Computed values

formula  symmetry  system  measured  functional  result
Bi1 La1 O6 Sc2  P3m1  at 5 GPa  -  DFT (PBE)  unit-cell edge length a 3.629 Å; cell length c 11.75 Å; theoretical density 6.613 g/cm³; average nearest-neighbor distance ⟨dNN⟩ 2.196 Å; minimum distance from La to its nearest neighbors 2.307 Å; longest La–neighbour distance in the first coordination sphere 2.482 Å
Ge1 O4 Ti1  Cmmm  +0.5% biaxial strain in the (010) plane  -  DFT (PBEsol)  unit-cell edge length a 6.431 Å; unit cell dimension b 6.420 Å; cell length c 2.911 Å; theoretical density 5.099 g/cm³; average nearest-neighbor distance ⟨dNN⟩ 1.919 Å; minimum distance from O to its nearest neighbors 1.902 Å
Co3 Ir1  P-6m2  +2% biaxial strain in the (0001) plane  -  DFT (PBEsol)  unit-cell edge length a 2.633 Å; cell length c 7.934 Å; theoretical density 12.86 g/cm³; average nearest-neighbor distance ⟨dNN⟩ 2.463 Å; minimum distance from Co to its nearest neighbors 2.427 Å; longest Co–neighbour distance in the first coordination sphere 2.633 Å
Pt2 Sn1  P63/mmc  at 10 GPa  -  DFT (PBEsol)  unit-cell edge length a 4.479 Å; cell length c 5.559 Å; theoretical density 17.50 g/cm³; average nearest-neighbor distance ⟨dNN⟩ 2.650 Å; avg. 1NN shell distance (Pt site) 2.869 Å
C3 Ge2 Si4 Ta1  P3m1  at 0.5 GPa  -  rVV10  unit-cell edge length a 3.057 Å; cell length c 18.07 Å; theoretical density 5.387 g/cm³; average nearest-neighbor distance ⟨dNN⟩ 2.099 Å; minimum distance from Ta to its nearest neighbors 2.124 Å; longest Ta–neighbour distance in the first coordination sphere 2.124 Å
Pt2 Si2 Th1  P4/nmm  -2% biaxial strain in the (001) plane  unstrained Pt2 Si2 Th1 (P4/nmm): a = 4.255, c = 9.784 Å (diffraction)  r2SCAN meta-GGA  unit-cell edge length a 4.191 Å; cell length c 10.03 Å; theoretical density 12.79 g/cm³; average nearest-neighbor distance ⟨dNN⟩ 2.595 Å; minimum distance from Th to its nearest neighbors 3.184 Å; longest Th–neighbour distance in the first coordination sphere 3.832 Å
Al1 As2 B1  R3m  +3.6% uniaxial strain along [1-100]  -  DFT (PBE)  unit-cell edge length a 3.814 Å; cell length c 18.64 Å; theoretical density 4.070 g/cm³; average nearest-neighbor distance ⟨dNN⟩ 2.202 Å; minimum distance from As to its nearest neighbors 2.088 Å; longest As–neighbour distance in the first coordination sphere 2.486 Å
silver sulfide (Ag2S)  Cmcm  -1.5% uniaxial strain along [100]  unstrained Ag2S (beta): density 7.32 g/cm³ (298 K)  DFT (PBEsol)  unit-cell edge length a 4.581 Å; unit cell dimension b 7.062 Å; cell length c 7.284 Å; theoretical density 6.984 g/cm³; average nearest-neighbor distance ⟨dNN⟩ 2.413 Å; minimum distance from Ag to its nearest neighbors 2.387 Å
Co1 Fe2 Pt1  Amm2  -1.5% uniaxial strain along [001]  -  DFT (PBE)  unit-cell edge length a 7.309 Å; unit cell dimension b 3.785 Å; cell length c 11.03 Å; theoretical density 11.94 g/cm³; average nearest-neighbor distance ⟨dNN⟩ 2.533 Å; minimum distance from Co to its nearest neighbors 2.487 Å
tetragonal strontium hafnate  I4/mcm  -0.8% biaxial strain in the (001) plane  unstrained SrHfO3 (orthorhombic perovskite, Pnma): density 7.6 g/cm³  DFT (PBE)  unit-cell edge length a 5.733 Å; cell length c 8.360 Å; theoretical density 7.594 g/cm³; average nearest-neighbor distance ⟨dNN⟩ 2.187 Å; minimum distance from O to its nearest neighbors 2.075 Å; longest O–neighbour distance in the first coordination sphere 2.090 Å
Pb4Hf2V2O13  Imm2  -  -  PBE+U  unit-cell edge length a 7.392 Å; unit cell dimension b 7.513 Å; cell length c 10.67 Å
Sb2Se2Te  -  sheet  -  DFT (PBEsol)  unit-cell edge length a 4.077 Å; average nearest-neighbor distance ⟨dNN⟩ 2.892 Å; thickness between the outermost atoms 6.929 Å; minimum distance from Sb to its nearest neighbors 2.792 Å; longest Sb–neighbour distance in the first coordination sphere 2.982 Å